Simulation summary

Compound & Symmetry & Case & Method & Remark & Result & experiment \\
\hline
chalcopyrite CuBSe2 & I-42d & - & GW (G0W0@r2SCAN) & - & median energy of the optical transitions 5.495 eV & - \\
TiRu & P4/nmm & - & DFT-PBEsol & - & volume 15 Å³/atom & TiRu (Pm-3m): volume = 14.47 Å³/atom (diffraction) \\
La$_{2}$Ni$_{4}$InPb & Pmm2 & 1 + 1 superlattice & DFT-PBEsol & - & formation energy -0.4 eV/atom & - \\
Cu3Au-type TiPt$_{3}$ & - & - & hybrid DFT (HSE06) & doubtful: it includes the strain energy of another functional's geometry & formation energy -1.0 eV/atom & - \\
β-CuCNS & P6$_{3}$mc & - & DFT-PBEsol & - & formation energy 0.1 eV/atom & - \\
Nb$_{2}$NiPt & Pmm2 & 1 + 1 superlattice & DFT-PBEsol & - & density of states within about 0.4 eV of the Fermi level 0.929 states/eV per atom & - \\
AgAlGaS3Br & Pm & 2 + 2 superlattice & hybrid DFT (HSE06) & - & mean distance from Ga to its 4 nearest neighbours 2.299 Å; mean distance from Al to its 4 nearest neighbours 2.273 Å & - \\
Y$_{4}$CdAuZn$_{2}$ & P2/m & 2 + 2 superlattice & DFT-PBEsol & - & formation energy -0.5 eV/atom & - \\
Ag$_{6}$InSn & Cmme & 2 + 2 superlattice & DFT-PBEsol & - & density of states within about 0.4 eV of the Fermi level 0.256 states/eV per atom & - \\
LiNaTa2Se6 & Amm2 & - & PET-OMat-S (machine-learned potential) & doubtful: it relaxed to a cell whose proportions differ from the given one's by over 8% & formation energy -0.7 eV/atom & - \\
CuBSeS & P$\bar{4}$ & 2 + 2 superlattice & SevenNet-0+D3(BJ) (machine-learned potential) & - & formation energy -0.3 eV/atom & - \\
Zr$_{8}$Cu$_{2}$AsP & P4/m & 2 + 2 superlattice & DFT-PBEsol & - & density of states within about 0.4 eV of the Fermi level 0.897 states/eV per atom & - \\
rocksalt ZnS & Fm$\bar{3}$m & - & DFT-PBEsol & - & volume 16 Å³/atom & ZnS (16-layer polytype, P63mc): volume = 19.78 Å³/atom (diffraction) \\
MoWB$_{2}$O$_{8}$ & P$\bar{4}$ & 1 + 1 superlattice & DFT (r2SCAN) & - & density 4.084 g/cm³; mean distance to the nearest neighbour 1.527 Å; lattice constant a 4.807 Å; lattice constant c 7.555 Å; mean distance from W to its 4 nearest neighbours 1.799 Å; mean distance from Mo to its 4 nearest neighbours 1.887 Å & - \\
Te$_{2}$Se & - & nanosheet, two layers, parallel, Te over Se & PET-OMat-S+D3(BJ) (machine-learned potential) & - & binding energy of the two layers 0.265 J/m² & - \\
MgZnSbN3 & Cm & 2 + 2 superlattice & hybrid DFT (HSE06) & - & hole mass (harmonic mean over directions) 0.628 m_e & - \\
CrCoSi & P6$_{3}$/mmc & - & WC & - & density of states within about 0.4 eV of the Fermi level 1.127 states/eV per atom; spin polarisation near the Fermi level 23.60 %; largest spin moment on one atom 1.205 μB & - \\
SrNiS$_{3}$ & P6$_{3}$/mmc & - & r2SCAN+rVV10 & doubtful: the average over energy may be far from the value at the Fermi level itself, and can even change the other way & density of states within about 0.4 eV of the Fermi level 0.412 states/eV per atom & - \\
TaIr$_{3}$ & P6$_{3}$/mmc & - & hybrid DFT (HSE06) & doubtful: it includes the strain energy of another functional's geometry & formation energy -0.9 eV/atom & - \\
AlGaTe$_{3}$ & Imm2 & 1 + 1 superlattice & DFT-PBEsol & - & formation energy -0.3 eV/atom & - \\
NiPdB & P4/nbm & 2 + 2 superlattice & DFT-PBEsol & - & volume 10 Å³/atom & - \\
CaCu$_{2}$Sn$_{2}$ & C2/m & - & PET-MAD-S 1.6 (machine-learned potential) & - & volume 21 Å³/atom & - \\
Ti$_{6}$WIr$_{5}$ & Cmmm & - & PBEsol+SOC & - & computed band gap 0.0 eV & - \\
Pd$_{4}$Al$_{3}$Ga$_{3}$ & P2/c & 2 + 2 superlattice & DFT (r2SCAN) & - & volume 16 Å³/atom & - \\
LaKF$_{4}$ & P4/mmm & - & hybrid DFT (HSE06) & - & median energy of the optical transitions 15.66 eV & - \\
Y2Ir3Ga & R-3m & - & DFT (r2SCAN) & - & bulk modulus 175 GPa & - \\
Fe2CoPdNi4 & P4/mmm & 1 + 1 superlattice & MACE-MPA-0 (machine-learned potential) & - & formation energy -0.1 eV/atom & - \\
Sc4SnGeS2 & P2/c & 2 + 2 superlattice & DFT-PBEsol & - & density 4.672 g/cm³; mean distance to the nearest neighbour 2.593 Å; lattice constant a 7.135 Å; lattice constant b 7.494 Å; lattice constant c 6.097 Å; β of the conventional cell 108.4 ° & - \\
CaAsH & R3m & - & SCAN+rVV10 & - & mean electron effective mass 0.35 m_e & - \\
MoWCr$_{10}$ & Pmma & 2 + 2 superlattice & SevenNet-0 (machine-learned potential) & - & formation energy 0.0 eV/atom & - \\
Ag$_{2}$AlInSe$_{4}$ & P2$_{1}$ & 2 + 2 superlattice & hybrid DFT (HSE06) & doubtful & computed band gap 0.3 eV & - \\
LaScPd$_{2}$In$_{2}$ & P$\bar{3}$m1 & - & PBEsol+DMFT & - & largest lasting moment of a d shell in the paramagnet 0.008 μB; largest instantaneous moment of a d shell 0.723 μB; mass enhancement of the quasiparticles 1.004 & - \\